Simulation summary

crystal; space group; theory; DOS within ~0.2 eV of E_F [states/eV per atom]; spin polarization near the Fermi level [%]; largest atomic spin magnetic moment [μB]; lab value
CoNi3; I4/mmm; HSE06; 0.418; -49.71; 2.275; CoNi3 (alloy, Fm-3m): ordered moment = 1.9 μB (for Co, neutron diffuse scattering)